{"compound": "a-In–Ga–Zn–O with cation ratio In:Ga:Zn = 5:1:6", "system": "In atom (neighbours O at 2.09, 2.14, 2.16, 2.22 and 2.24 Å; nearest metal In at 3.30 Å; 4.43 Å from the defect) at an O vacancy (charge +1; the missing O was bonded to 1 In, 1 Ga and 1 Zn; nearest metals Zn at 1.7 Å, Ga at 1.9 Å, In at 2.7 Å, Zn at 3.3 Å and Zn at 3.3 Å)", "method": "HSE06 on r2SCAN geometries", "remark": "not checked against measurements; a learned potential made the glass; it may ionize in a larger cell; this method's Ga and In couplings were 30 to 70% too small in two measured radicals; the isotropic part lacks core polarization; this form is never the stable one in HSE06", "isotropic hyperfine constant A_iso of ¹¹⁵In [MHz]": 81.0, "smallest-magnitude principal value of the ¹¹⁵In hyperfine tensor [MHz]": 79.0, "¹¹⁵In A-tensor principal value (middle by absolute value) [MHz]": 79.0, "largest-magnitude principal value of the ¹¹⁵In hyperfine tensor [MHz]": 84.0}
{"compound": "polar dissociation of an isolated SiH2Cl molecule to SiHCl⁺ and H⁻ by electron impact", "method": "PBE0-D3(BJ)//ωB97X-D3(BJ)", "remark": "not checked against measurements", "thermochemical reaction threshold ΔE(0 K) [eV]": 11.00}
{"compound": "amorphous HfO2 with 6.7 OH/nm²", "system": "bis(dimethylamino)dimethylsilane adsorbed, at a gas pressure of 10 Pa, in a 1.19 nm² simulation cell", "method": "transition-state theory on ωB97M-V//r2SCAN+rVV10", "remark": "not checked against measurements; one patch of a glass that a learned potential made", "log10 θeq of the intact molecule at 250 °C, neglecting reactions": -3.5}
{"compound": "polar orthorhombic ZrO2 with Ce substituting for 6.25% of the cations", "system": "polar-phase (111) in-plane lattice, ε∥ = +2%, this phase in its lowest-energy epitaxial orientation, single quasirandom Zr30Ce2O64 supercell", "method": "DFT-r2SCAN", "remark": "not checked against measurements", "calculated energy band gap (counting any defect levels) [eV]": 2.27}
{"compound": "antiparallel PtS2 homobilayer with the stacking sequence AbC AcB", "system": "1 GPa pressure applied perpendicular to the layers, first letter is the lowest site, anion sites in capitals", "method": "DFT (LDA)", "remark": "not checked against measurements", "valence-band maximum (VBM) vs. vacuum above the slab [eV]": -5.727, "conduction band edge with respect to the vacuum level above the slab [eV]": -4.868}
{"compound": "rhodium", "space_group": "Fm-3m", "system": "(111) facet", "method": "RPBE//rev-vdW-DF2", "remark": "not checked against measurements", "electron work function [eV]": 4.97, "experiment": "work function = 5.46 eV (single crystal, (111) face, recommended value from a review of measurements)"}
{"compound": "gas-phase dissociative ionization e⁻ + PH2Me → PHMe⁺ + H + 2 e⁻", "method": "B2GP-PLYP-D3(BJ)//ωB97X-D3(BJ)", "remark": "not checked against measurements", "thermochemical reaction threshold ΔE(0 K) [eV]": 12.02}
{"compound": "polar orthorhombic (Pca2_1) Hf0.5Zr0.5O2, Y on 6.25% of cation sites, Ce on 3.12% of cation sites, compensating O vacancies on 1.56% of O sites", "system": "relaxed lattice parameters and positions (zero stress), one Zr15Hf14Y2CeO63 SQS, no configurational averaging", "method": "DFT-HSE06", "remark": "not checked against measurements", "K_VRH [GPa]": 207, "isotropic aggregate shear modulus, (GV + GR)/2 [GPa]": 101}
{"compound": "reaction Ru(MeCp)2(g) + 5 chd(g) → Ru(s) + 5 C6H6(g) + 6 C2H4(g)", "system": "chd: 1,3-cyclohexadiene", "method": "rev-vdW-DF2", "remark": "this method missed its lab check, putting depositions too far uphill", "ΔE_rxn (electronic) [eV]": 0.31, "free energy of reaction, ΔGr, at 200 °C and a partial pressure of 1 bar for each gas [eV]": -3.76, "free energy of reaction, ΔGr, at 300 °C and a partial pressure of 1 bar for each gas [eV]": -4.52, "free energy of reaction, ΔGr, at 400 °C and a partial pressure of 1 bar for each gas [eV]": -5.29}
{"compound": "NiAl(110) (clean surface)", "system": "C atom (bonded to O and 2 C, and to Ni of the surface; one of 2 alike) of intact adsorbed hexafluoroacetylacetone (enol), coverage 1.08 × 10¹⁴ cm⁻²", "method": "RPBE ΔSCF on r2SCAN+rVV10 geometries", "remark": "its lab check passed, but had no case like this", "EB(C 1s) (EF = 0, calibrated to one experimental line) [eV]": 285.85}
{"compound": "chlorine incorporated in place of oxygen in an amorphous In-Zn-O network (In-to-Zn ratio of 1 to 1)", "system": "per-site values, averaged", "method": "HISS", "remark": "a learned potential made the glass; not checked against measurements; the sites that gave a value needn't be typical", "O vacancy filling energy relative to ½Cl2 (q = 0 empty, q = +1 filled, EF at the CBM, negative if exothermic) [eV]": -2.26, "O vacancy filling energy relative to ½Cl2 (q = +2 empty, q = +1 filled, EF at the CBM, negative if exothermic) [eV]": -2.43}
{"compound": "single Ru adatom on Cu(100) with Ge in a quarter of its top layer", "method": "r2SCAN+rVV10", "remark": "the adatom is metastable, as it's lower once it enters or rearranges the surface; functionals disagree on its spin; the added element's arrangement is assumed", "shortest interatomic distance to Ge at the equilibrium adsorption site (lowest in energy) [angstrom]": 2.36, "adsorption height at the most stable site, measured from the clean surface's topmost atom [angstrom]": 1.49, "QTAIM (Bader) charge at the minimum-energy site [e]": -0.09, "abs(ms) of the adatom from Hirshfeld partitioning, lowest-energy adsorption site [Bohr magnetons]": 1.92}